Simulation summary

crystal & symmetry & case & measured & method & remark & result \\
\hline
cadmium tin phosphide chalcopyrite & - & r2SCAN+rVV10 optimized structure & band gap 1.16 eV (chalcopyrite, 300 K, direct, undoped) & HSE06, changed by as much as spin-orbit coupling changes the semilocal one & - & theoretical band gap 1.20 eV \\
K$_{3}$GdF$_{6}$ & P2$_{1}$/c & - & - & RPBE & - & heat of formation -3.23 eV/atom \\
α-quartz-type GaAsO4 & P3121 & - & volume 13.63 Å³/atom (293 K, diffraction) & BEEF-vdW & - & volume per atom 14.7 Å3/atom \\
zircon-type dysprosium vanadate & - & using the r²SCAN-relaxed structure & band gap 3.65 eV (powder, diffuse reflectance) & r²SCAN+U, with Dy³⁺ and U = 5 eV & - & theoretical band gap 3.32 eV \\
A15 Cr$_{3}$Ga & - & - & - & AM05 & - & μ$_{spin}$(Cr) 0.00 μB \\
PbCl2-type thorium disulfide & - & - & formation enthalpy -626.3 kJ/mol (298 K) & r²SCAN-L & - & heat of formation -2.27 eV/atom \\
niobium & Im$\bar{3}$m & - & bulk modulus 170 GPa (bcc) & HSE06 hybrid DFT & - & bulk modulus K 182 GPa \\
hcp Dy & P63/mmc & - & C33 78.6 GPa (single crystal), C44 24.7 GPa (single crystal, 300 K), C66 26.4 GPa (hexagonal, single crystal, 4.2 K) & optB86b-vdW & - & elastic constant C$_{33}$ 89.0 GPa; elastic constant C$_{44}$ 24.4 GPa; elastic constant C$_{66}$ 25.7 GPa \\
MnB4 & P21/c & - & bulk modulus 254 GPa (monoclinic, Peierls-distorted, synchrotron powder X-ray diffraction in diamond anvil cell) & PBE0 & - & bulk modulus K 292 GPa \\
wurtzite beryllium oxide & P6$_{3}$mc & - & zone-centre LO phonon 1085 cm⁻¹ (wurtzite, single crystal, A1) & r²SCAN, harmonic & - & ω$_{max}$(Γ) with LO-TO splitting 1112 cm^-1 \\
L12 LaPd3 & Pm-3m & - & volume 18.89 Å³/atom (diffraction) & r2SCAN meta-GGA & - & volume per atom 18.7 Å3/atom \\
rock-salt calcium oxide & Fm$\bar{3}$m & - & shear modulus 76.1 GPa (polycrystal, 298 K), Young's modulus 181 GPa (polycrystal, 273 K), Poisson's ratio 0.212 (rock salt, 298 K, Hill average of single-crystal constants, ultrasonic pulse), C11 220.5 GPa (lime, single crystal, 298 K), C12 60 GPa (lime, single crystal, 298 K) & r2SCAN meta-GGA & - & G (polycrystalline average) 82.0 GPa; isotropic modulus of elasticity E 200 GPa; isotropic Poisson ratio ν 0.216; elastic constant C$_{11}$ 232 GPa; elastic constant C$_{12}$ 59.6 GPa; elastic constant C$_{13}$ 59.6 GPa \\
MnPd & Pm$\bar{3}$m & - & - & HSE06 hybrid DFT & in its own antiferromagnetic order & net magnetization 0.00 Bohr magnetons per atom \\
rutile-type ruthenium dioxide & - & - & cohesive energy 5.02 eV per atom (heats of formation) & r2SCAN meta-GGA & - & crystal cohesive energy 5.19 eV/atom \\
manganese germanium diphosphide & I$\bar{4}$2d & - & - & DFT (PBEsol) & - & μ$_{spin}$(Mn) 3.14 μB \\
melonite (nickel ditelluride) & - & - & - & BEEF-vdW & - & net magnetization 0.00 Bohr magnetons per atom \\
AsSeI & P2$_{1}$/c & r2SCAN+rVV10 optimized structure & - & HISS & - & theoretical E$_{g}$^dir 2.39 eV \\
rock-salt sodium chloride & - & - & shear modulus 14.8 GPa (isotropic-solid value), Young's modulus 40 GPa (rock salt), Poisson's ratio 0.25 (rock salt), C11 48.7 GPa (cubic, single crystal, 298 K), C12 12.3 GPa (adiabatic) & MS2 & - & G (polycrystalline average) 17.9 GPa; isotropic modulus of elasticity E 44.4 GPa; isotropic Poisson ratio ν 0.244; elastic constant C$_{11}$ 60.9 GPa; elastic constant C$_{12}$ 12.9 GPa; elastic constant C$_{13}$ 12.9 GPa \\
chalcopyrite cadmium germanium arsenide & I$\bar{4}$2d & - & bulk modulus 69.7 GPa & revPBE & - & bulk modulus K 48 GPa \\
Ba$_{2}$YInSe$_{5}$ & Cmc2$_{1}$ & r2SCAN+rVV10 optimized structure & band gap 2.31 eV (powder, diffuse reflectance) & evGW0 & - & theoretical band gap 2.66 eV \\
Ba4Ru3O10 & Cmce & - & - & HSE06 hybrid DFT & - & G (polycrystalline average) 49.0 GPa; isotropic modulus of elasticity E 128 GPa; isotropic Poisson ratio ν 0.302; elastic constant C$_{11}$ 187 GPa; elastic constant C$_{12}$ 76.2 GPa; elastic constant C$_{13}$ 66.9 GPa \\
orthorhombic lanthanum gallate & - & - & bulk modulus 172 GPa (isothermal equation of state from diffraction to 2.2 GPa) & PBE+D3 & - & bulk modulus K 163 GPa \\
hexagonal perovskite Ba$_{5}$Ta$_{4}$O$_{15}$ & - & - & a = 5.789, c = 11.82 Å (298 K, powder X-ray diffraction) & AM05 & - & lattice parameter a 5.775 Å; lattice constant c 11.813 Å \\
V2GeC & P63/mmc & - & a = 3.003 Å (powder, X-ray diffraction) & revPBE & - & lattice parameter a 3.017 Å; lattice constant c 12.282 Å \\